hcp Cd (P6₃/mmc), +1.5% (101̄0) biaxial strain by DFT-r2SCAN (remark: doubtful) => DOS within ~0.2 eV of E_F 0.227 states/eV per atom, strain energy per atom 2.695 meV/atom
trigonal SnPdAuIn (P3m1) by DFT-PBE => DOS within ~0.2 eV of E_F 0.537 states/eV per atom, mean Fermi velocity ⟨v_F⟩ 7.548 10⁵ m/s
body-centered cubic Li by DFT (LDA) => DOS within ~0.2 eV of E_F 0.490 states/eV per atom, mean Fermi velocity ⟨v_F⟩ 8.210 10⁵ m/s, free-carrier plasma energy averaged over all directions 6.668 eV, ρ_0λ averaged over transport directions 9.405 10⁻¹⁶ Ω m²; vs measured: plasma energy = 6.4 eV (by fitting optical data)
Ni3CdN (Pm-3m), +3% biaxial strain in the (001) plane by DFT-PBEsol => DOS within ~0.2 eV of E_F 0.682 states/eV per atom, free-carrier plasma energy averaged over all directions 3.275 eV, ab-plane unscreened plasma frequency 3.154 eV, intraband plasma frequency ω_p (E ∥ c) 3.505 eV, ρ_0λ averaged over transport directions 14.29 10⁻¹⁶ Ω m², ρλ perpendicular to the c-axis 15.89 10⁻¹⁶ Ω m²
AuCu3-type In₃Sc by r2SCAN+rVV10 => DOS within ~0.2 eV of E_F 0.459 states/eV per atom
nickeline (NiAs) (P6₃/mmc) by DFT-PBEsol => DOS within ~0.2 eV of E_F 0.552 states/eV per atom, mean Fermi velocity ⟨v_F⟩ 5.789 10⁵ m/s, free-carrier plasma energy averaged over all directions 6.484 eV, ab-plane unscreened plasma frequency 6.429 eV, intraband plasma frequency ω_p (E ∥ c) 6.594 eV, ρ_0λ averaged over transport directions 8.206 10⁻¹⁶ Ω m²
cubic Al (Fm3̄m), (001) biaxial strain, ε_∥ = +1.5%, ε_⊥ = 0 by DFT-PBEsol => DOS within ~0.2 eV of E_F 0.393 states/eV per atom, mean Fermi velocity ⟨v_F⟩ 14.96 10⁵ m/s, free-carrier plasma energy averaged over all directions 12.51 eV, ab-plane unscreened plasma frequency 12.57 eV, intraband plasma frequency ω_p (E ∥ c) 12.38 eV, ρ_0λ averaged over transport directions 4.944 10⁻¹⁶ Ω m²; vs measured: unstrained Al (Fm-3m): plasma energy = 15.3 eV (Drude fit to optical data), plasma energy = 14.76 eV (Drude fit to measurements, epsilon infinity taken as 1), plasma energy = 12.5 eV (298 K, intraband Drude strength, optical), product of resistivity and mean free path = 7.6 10⁻¹⁶ Ω m² (single crystal, by Fuchs' model, residual resistivity against thickness)
orthorhombic CuAl (Pmma) by DFT-r2SCAN => DOS within ~0.2 eV of E_F 0.184 states/eV per atom, free-carrier plasma energy averaged over all directions 5.761 eV, ρ_0λ averaged over transport directions 15.62 10⁻¹⁶ Ω m²
NbTaCo6 (P-6m2) by DFT-PBE => DOS within ~0.2 eV of E_F 0.997 states/eV per atom
hcp Mg by LAK => DOS within ~0.2 eV of E_F 0.315 states/eV per atom, mean Fermi velocity ⟨v_F⟩ 10.51 10⁵ m/s
rhombohedral NbVCN (R3m), in the unit cell of TiNbCN by DFT-r2SCAN => DOS within ~0.2 eV of E_F 0.440 states/eV per atom, mean Fermi velocity ⟨v_F⟩ 4.440 10⁵ m/s, free-carrier plasma energy averaged over all directions 4.870 eV, ab-plane unscreened plasma frequency 5.483 eV, intraband plasma frequency ω_p (E ∥ c) 3.317 eV, ρ_0λ averaged over transport directions 10.13 10⁻¹⁶ Ω m²
shandite-type Sn₂Ni₃S₂ by DFT (LDA) => DOS within ~0.2 eV of E_F 0.489 states/eV per atom
hcp Zn, -2.4% (0001) biaxial strain by DFT-PBEsol => DOS within ~0.2 eV of E_F 0.206 states/eV per atom, free-carrier plasma energy averaged over all directions 9.203 eV, ab-plane unscreened plasma frequency 8.760 eV, intraband plasma frequency ω_p (E ∥ c) 10.03 eV, ρ_0λ averaged over transport directions 9.026 10⁻¹⁶ Ω m², ρλ perpendicular to the c-axis 9.502 10⁻¹⁶ Ω m²; vs measured: unstrained Zn (P63/mmc): plasma energy = 10 eV, plasma energy = 10.01 eV
rock salt ScS (Fm3̄m), [110] axis strained uniaxially by +0.75% by DFT-PBEsol => DOS within ~0.2 eV of E_F 0.507 states/eV per atom, mean Fermi velocity ⟨v_F⟩ 7.495 10⁵ m/s, free-carrier plasma energy averaged over all directions 6.755 eV, ρ_0λ averaged over transport directions 8.556 10⁻¹⁶ Ω m², strain energy per atom 0.389 meV/atom, longitudinal stress in uniaxial tension (+) or compression (−) 0.923 GPa
TaSb2 (I4/mcm) by DFT-PBE => DOS within ~0.2 eV of E_F 0.594 states/eV per atom
rock salt TaC (Fm3̄m), -1.6% (001) biaxial strain by DFT-r2SCAN => DOS within ~0.2 eV of E_F 0.294 states/eV per atom, mean Fermi velocity ⟨v_F⟩ 10.15 10⁵ m/s, free-carrier plasma energy averaged over all directions 8.610 eV, ab-plane unscreened plasma frequency 8.669 eV, intraband plasma frequency ω_p (E ∥ c) 8.491 eV, ρ_0λ averaged over transport directions 6.846 10⁻¹⁶ Ω m²; vs measured: unstrained TaC (Fm-3m): plasma energy = 7.9 eV (fit to optical phase data)
LiPd2Si (Fm-3m) by DFT-PBEsol => DOS within ~0.2 eV of E_F 0.420 states/eV per atom, mean Fermi velocity ⟨v_F⟩ 7.609 10⁵ m/s, G_Hill 46.77 GPa, Young's modulus (Voigt–Reuss–Hill average) 127.8 GPa, elastic stiffness coefficient c11 184.9 GPa, elastic stiffness coefficient c12 146.7 GPa
Ti2CuAl (Pmm2), on the lattice of Ru2CuAl by DFT-PBEsol => DOS within ~0.2 eV of E_F 1.087 states/eV per atom, mean Fermi velocity ⟨v_F⟩ 2.352 10⁵ m/s, free-carrier plasma energy averaged over all directions 4.072 eV, ρ_0λ averaged over transport directions 9.174 10⁻¹⁶ Ω m²
CuAl4 (I4/m) by DFT (LDA) => DOS within ~0.2 eV of E_F 0.339 states/eV per atom
epsilon-ZrH2 (I4/mmm), -3.6% uniaxial strain along [100] by DFT-PBEsol => DOS within ~0.2 eV of E_F 0.270 states/eV per atom, mean Fermi velocity ⟨v_F⟩ 3.633 10⁵ m/s, free-carrier plasma energy averaged over all directions 3.594 eV, ρ_0λ averaged over transport directions 17.16 10⁻¹⁶ Ω m², strain energy per atom 5.225 meV/atom, longitudinal stress in uniaxial tension (+) or compression (−) -3.811 GPa
rock salt InSb by r2SCAN+rVV10 => DOS within ~0.2 eV of E_F 0.598 states/eV per atom, mean Fermi velocity ⟨v_F⟩ 10.01 10⁵ m/s, relative energy vs. the sphalerite-type polymorph 151.2 meV/atom
cubic TiSi (Fm3̄m) by vdW-DF-C09 => DOS within ~0.2 eV of E_F 0.294 states/eV per atom, mean Fermi velocity ⟨v_F⟩ 3.482 10⁵ m/s
alpha-Sn (Fd-3m), at 0.5 GPa by DFT-PBE => DOS within ~0.2 eV of E_F 0.079 states/eV per atom
hexagonal WC (P-6m2), +0.75% biaxial strain in the (10-10) plane by DFT-r2SCAN => DOS within ~0.2 eV of E_F 0.126 states/eV per atom, free-carrier plasma energy averaged over all directions 3.038 eV, ρ_0λ averaged over transport directions 29.75 10⁻¹⁶ Ω m², strain energy per atom 3.321 meV/atom, mean in-plane stress σ_∥ (positive = tensile) 6.787 GPa